r2SCAN+U gives Mn5Ga2O8 (space group I-4) a formation energy of -1.9 eV per atom.

DFT (PBE) predicts that Sc2Co3Si (space group P6_3/mmc) has a calculated E_gap of 0.0 eV.

r2SCAN+rVV10 gives MnCr2Se4 (space group Fd-3m) a site magnetic moment (max.) of 4.21 μB, a volume magnetization μ0M of 0.86 T and a ferromagnetic stabilization energy relative to the lowest competing magnetic order of 35 meV per magnetic atom.

r2SCAN+rVV10 predicts that Cs2SrMgBi2 (space group P2_1/m) has a D_calc of 5.09 g/cc, a formation energy ΔEcp relative to the most competing phases of 25 meV atom⁻¹ and an E_coh per atom of 2.49 eV per atom.

r2SCAN+rVV10 gives PdI2Br (space group Cc) a net magnetization of 0.0 μB per atom.

DFT (PBE) gives UAg2Ge2 (space group I4/mmm) a net magnetization of 0.0 μB per atom.

DFT (r2SCAN) predicts that Mg3Au (space group P6_3cm) has a formation energy of -0.4 eV per atom.

DFT (r2SCAN) predicts that CuSi2N3 (space group Cmc2_1) has a G of 102 GPa and an elastic modulus (E) of 247 GPa.

DFT (r2SCAN) gives YOF (space group Imma) a V/N of 18 Å³ per atom. In experiments on YOF (R-3m), the volume is 13.10 Å³/atom (diffraction).

DFT (r2SCAN) gives NaBiTi2O6 (space group Pmc21) a D_calc of 6.07 g/cc and an E_coh per atom of 5.63 eV per atom. As measured, Na0.5Bi0.5TiO3 (alloy, rhombohedral perovskite, R3c) has a density of 6.01 g/cm³ (ceramic, X-ray density, powder XRD Rietveld).

the learned potential PET-OMATPES, at its own relaxed structure and not DFT's gives KMnSbTe (space group P4/nmm) a MLIP-relaxed volume of 31.61 Å³ per atom, a formation energy after relaxation with a machine-learned potential only of -0.607 eV per atom and an energy above the hull after geometry optimization with a machine-learning force field alone of 191 meV atom⁻¹.

r2SCAN+U gives Fe2O(AsO4) (space group Pnma) a maximum altermagnetic spin splitting of 0.06 eV, an average AM spin splitting of 0.004 eV and an energy by which the lowest altermagnetic ordering is favored over its best non-AM competitor of 15.4 meV per magnetic atom.

DFT (PBE) gives Y(OH)3 (space group P6_3/m) a V/N of 9 Å³ per atom. Experimentally, it has a volume of 8.59 Å³/atom (diffraction).

hybrid DFT (HSE06) predicts that monoclinic Ga2Se3 has a calculated E_gap of 1.9 eV. In the lab, Ga2Se3 (Cc) shows a band gap of 1.98 eV (β, 300 K, electrical).

DFT (r2SCAN) gives Sr4Be3Si3F2 (space group R3m) a D_calc of 3.41 g/cc, a formation energy ΔEcp relative to the most competing phases of 51 meV atom⁻¹, an E_coh per atom of 4.14 eV per atom and a N(EF) of 0.17 per eV per atom.

DFT (r2SCAN) predicts that LiTh2N3 (space group R-3m) has a net magnetization of 0.0 μB per atom.

r2SCAN+rVV10 predicts that BeB2 (space group F-43m) has a D_calc of 2.55 g/cc, a formation energy ΔEcp relative to the most competing phases of 91 meV atom⁻¹ and an E_coh per atom of 5.51 eV per atom. In experiments on BeB2 (phase not stated), the density is 2.42 g/cm³ (pycnometry).

HSEsol gives BaCu2S2 (space group I4/mmm) a net magnetization of 0.0 μB per atom.

DFT (r2SCAN) gives K3P7 (space group P31m) a formation energy of -0.4 eV per atom.

DFT (PBE) gives Rb2PbBi2 (space group Ibam) a V/N of 49 Å³ per atom.

DFT (r2SCAN) gives Li2SrPb (space group Fm-3m) a bulk modulus B0 of 30 GPa.

DFT (r2SCAN) predicts that UCo (space group Pmma) has a site magnetic moment (max.) of 1.12 μB, a volume magnetization μ0M of 0.00 T, a magnitude of the spin polarisation P at the Fermi energy of 0.0 % and a ferromagnetic stabilization energy relative to the lowest competing magnetic order of -4.4 meV per magnetic atom.

r2SCAN+U gives K2WBr6 (space group I4/m) a site magnetic moment (max.) of 1.41 μB, a volume magnetization μ0M of 0.00 T and a ferromagnetic stabilization energy relative to the lowest competing magnetic order of -3 meV per magnetic atom.

r2SCAN+rVV10 gives CaY2ThTe6 (space group P2_1/m) a V/N of 36 Å³ per atom.

hybrid DFT (HSE06) predicts that CsTl2F3 (space group P-3m1) has a calculated minimum direct band gap of 4.22 eV and a D_calc of 6.81 g/cc.

DFT (r2SCAN) gives CaPdGe (space group P2_13) a net magnetization of 0.0 μB per atom.

hybrid DFT (HSE06) gives Bi2TeO6 (space group Cmce) a calculated E_gap of 2.8 eV.

DFT (PBE) predicts that RbSbSe2 (space group C2/c) has a V/N of 39 Å³ per atom.

DFT (r2SCAN) gives LiAlSi (space group P6_3mc) a V/N of 17 Å³ per atom. When LiAlSi (F-43m) is measured, the volume is 17.38 Å³/atom (diffraction).

r2SCAN+U gives VSbO4 (space group I4_1md) a formation energy of -2.1 eV per atom.

r2SCAN+rVV10 gives WTe (space group P63/m) a formation energy of 0.0 eV per atom.

HSE06 under pressure (with r2SCAN+rVV10's cells and pressures) predicts that rock-salt CaSe (space group Fm-3m) has a change in the lowest direct HSE06 energy gap per unit volumetric strain of 1.55 eV.